| formula | space group | system | functional | remark | result | experimental value |
|---|---|---|---|---|---|---|
| W3Te4 | R-3 | (2-1-13) surface | r²SCAN+rVV10 | - | WF 5.11 eV | - |
| Ti3TaAl8 | Imm2 | - | r2SCAN | - | current spin polarization P (majority minus minority) 0.00 %; lowest plasma frequency ωp along any direction 2.90 eV; maximum plasma frequency over all directions 3.74 eV; resistivity–mean free path product 19.6 10⁻¹⁶ Ω m²; resistivity–mean free path product along the most favorable axis 15.7 10⁻¹⁶ Ω m²; resistivity × electron MFP, worst axis 28.1 10⁻¹⁶ Ω m² | - |
| CsSc6Te8 | P-3 | - | r2SCAN | - | compression modulus 41 GPa | - |
| Cs2Cd3Te4 | Ibam | - | r²SCAN+rVV10 | - | crystal density 5.42 g/cm3; energy relative to competing phases -35 meV/atom; cohesive energy 2.60 eV per atom | Cs2Cd3Te4 (phase not stated): density 5.54 g/cm³ |
| lutetium hafnate | C2/m | - | r2SCAN | - | mean atomic volume 15.6 Å³ per atom | - |
| CaPt3Al2 | P6/mmm | neutral Pt monovacancy | r²SCAN with the RPA's correction | - | RPA-corrected platinum vacancy formation energy 2.47 eV | - |
| CsAs3O6 | P21 | - | HSEsol | - | net magnetization 0.00 Bohr magnetons per atom | - |
| SmPd2Pb (11-20) surface | P63/mmc | - | r2SCAN | - | WF 3.94 eV | - |
| Mn3Ta8S16 | Pmna | - | r²SCAN+rVV10 | the magnetic order is undecided | largest site-resolved magnetic moment 4.14 Bohr magnetons; μ_0M_s 0.33 T; absolute spin polarisation at the Fermi level 52 %; lowest energy among non-FM spin configurations, referenced to FM 4 meV per magnetic atom | - |
| β-molybdenum diboride (01-15) surface | - | - | r2SCAN | - | specific surface energy 2.93 J/m² | - |
| Ba2AsCl | R-3m | - | HSE06+D3 | - | formation energy -1.98 eV per atom | - |
| InGaAs2 | I-42d | - | r²SCAN+rVV10 | - | mean atomic volume 25.2 Å³ per atom | - |
| TmMg2 | I4/mmm | - | r2SCAN | 4f moments left out | largest site-resolved magnetic moment 0.13 Bohr magnetons; μ_0M_s 0.03 T; absolute spin polarisation at the Fermi level 3 %; lowest energy among non-FM spin configurations, referenced to FM 4.3 meV per magnetic atom | - |
| Ag2CrS2F | P-3m1 | - | r2SCAN | - | modulus of rigidity 15 GPa; Young modulus 43 GPa | - |
| Ti6Al2C5 | R-3m | neutral Al vacancy | r2SCAN | - | net magnetic moment of the vacancy supercell relative to the pristine supercell 1.3 Bohr magnetons | - |
| RaThO3 | Pm-3m | - | r²SCAN+rVV10 | - | modulus of rigidity 57 GPa; Young modulus 147 GPa | - |
| LaCuMo2O8 | C2 | - | r2SCAN | - | net magnetization 0.00 Bohr magnetons per atom | - |
| Gd15Ti9O40 | Pm | - | r2SCAN | - | mean atomic volume 13.7 Å³ per atom | - |
| Na3Li4Ag2As3 | Cc | - | r²SCAN+rVV10 | - | mean atomic volume 16.9 Å³ per atom | - |
| Sc2CI | P63/mmc | face: (0 0 1) | r²SCAN+rVV10 | - | ⟨γ⟩_Wulff 0.81 J/m²; surface area fraction of the dominant form on the equilibrium crystal shape 42 %; Wulff shape flatness 2.15; elongation of the Wulff shape 1; ECS sphericity 0.86; nanoparticle formation energy (size 5 nm) -0.802 eV per atom | - |
| niobium monoarsenide | I41md | - | r²SCAN+rVV10 | - | formation energy -0.82 eV per atom | - |
| NaLiCaBr4 | Pnma | - | PBEsol ΔSCF, scaled to measurement | - | estimated energy of the first Ce³⁺ 4f–5d absorption band 3.67 eV | - |
| Ti12Mo4N15 | I4/mmm | - | r2SCAN | - | crystal density 6.39 g/cm3; energy relative to competing phases 33 meV/atom; cohesive energy 6.43 eV per atom; electronic density of states at the Fermi level N(EF) 0.45 per eV per atom | - |
| CsRbV2F6 | P63/mmc | - | r²SCAN+U | - | net magnetization 0.00 Bohr magnetons per atom | - |